Calculated properties

Task: estimate the PBEsol result for TiCa2GeN4 in I-4 (uniaxial [100] strain of -3%).
Answer: cell volume per atom 13.8 A^3/atom

Q: What does PBEsol give for a 2D form of MoTaSe4?
A: The work function φ is 5.46 eV.

Q: What does PBEsol give for Zr4CAs4 in I4/mmm?
A: The cell volume per atom is 25.7 A^3/atom.

Q: What does EAM (force field) give for Al6FeMo in C2/m (-2.4% (100) biaxial strain) (remark: doubtful: it relaxed to a cell whose proportions differ from the given one's by over 8%)?
A: The strain-induced change in total energy is 6.566 meV/atom and the average in-plane stress (σxx + σyy)/2 (tensile > 0) is -2.724 GPa.

Task: estimate the PBE+D3(BJ) result for tsumoite (BiTe) (-1.5% (0001) biaxial strain).
Answer: strain along the (0001) plane normal 1.685 %

Task: estimate the PBE result for B2 CsH.
Answer: mean clamped-ion dielectric constant 3.567

Measurements on AgInO2 (R-3m) find a highest zone-centre phonon of 614 cm⁻¹ (3-layer polytype, powder, Raman).
Task: estimate the PBEsol result for delafossite AgInO2 (remark: without LO-TO splitting).
Answer: highest optical phonon frequency at Γ 601 cm-1

Task: estimate the PBEsol result for VSi5C6 in P3m1 (↑↓↑↓ spin stacking of (10-10) planes).
Answer: total magnetic moment per atom 0.00 μB/atom

Q: What does PBEsol give for ordered Mg0.5Cd0.5Te in P3m1 (-0.75% (0001) biaxial strain)?
A: The cell volume per atom is 33.5 A^3/atom.

Q: What does r2SCAN give for ordered W0.5Mo0.5SSe in P-6m2?
A: The electron effective mass m* is 0.44 mₑ.

Q: What does SevenNet-0 (machine-learned potential) give for In2Cu in I4/mmm?
A: The cell volume per atom is 20.7 A^3/atom.

Q: What does HSE06@PBE give for ZnBeSeTe in P3m1 (-1.5% (0001) biaxial strain)?
A: The calculated E_gap is 1.94 eV.

In experiments on unstrained CdTe (F-43m), the hole mass is 0.72 m_e.
Task: estimate the PBE result for zinc-blende CdTe (uniaxial [110] strain of -2.4%).
Answer: hole conductivity effective mass (directional harmonic mean) 0.143 mₑ, strain-induced change in total energy 2.675 meV/atom and applied uniaxial stress (σ > 0 for tension) -0.955 GPa

Task: estimate the PBE result for MnSiCO in Cm.
Answer: calculated E_gap 1.16 eV

Q: What does RPBE give for TaNb3AsP3 in Pmm2 (remark: doubtful)?
A: The electronic DOS in a window of about ±0.2 eV centered on the Fermi energy is 0.113 states/eV per atom.

Q: What does PBE give for ordered Ba0.5Ca0.5CrO3 in P4/mmm (-1% (001) biaxial strain) (remark: not the ground state; doubtful)?
A: The maximum site-projected spin moment is 1.826 μB.

Task: estimate the PBEsol result for HfSn2GeO8 in Pmmm (-1.6% biaxial strain in the (100) plane).
Answer: cell volume per atom 11.4 A^3/atom

Q: What does PBE+D3(BJ) give for GaLiTe2 in R3m (remark: doubtful)?
A: The electronic DOS in a window of about ±0.2 eV centered on the Fermi energy is 0.039 states/eV per atom.

Task: estimate the MACE-MPA-0 (machine-learned potential) result for TaCrMoC3 in P3m1 (-1% biaxial strain in the (0001) plane).
Answer: cell volume per atom 9.9 A^3/atom

Task: estimate the PBE result for V2S5 in Pmmn.
Answer: energy relative to the I4/mmm phase -176.4 meV/atom

Task: estimate the LDA result for Cu2PBr in P-6m2 (under 2 GPa pressure).
Answer: electronic DOS in a window of about ±0.4 eV centered on the Fermi energy 0.343 states/eV per atom

Task: estimate the PET-OMAD-S (machine-learned potential) result for Zn3Cd3HgSe7 in R3m.
Answer: C44 17.25 GPa, ν_VRH 0.341, longitudinal wave velocity of the polycrystalline aggregate 3.682 km/s, speed of sound (shear waves, polycrystal) 1.810 km/s and Debye temperature (elastic) 205.1 K

Q: What does PET-OMat-S (machine-learned potential) give for ordered Sn0.5Ge0.5Sb2Se4 in Cm ((010) plane strained biaxially by +3%, remaining dimensions unchanged)?
A: The strain-induced change in total energy is 3.849 meV/atom and the average in-plane stress (σxx + σyy)/2 (tensile > 0) is 0.569 GPa.

In the lab, In2CdS4 (Fd-3m) shows a hole mass of 0.3 m_e.
Task: estimate the WC result for In2CdS4 in Fd-3m.
Answer: hole conductivity effective mass (directional harmonic mean) 0.983 mₑ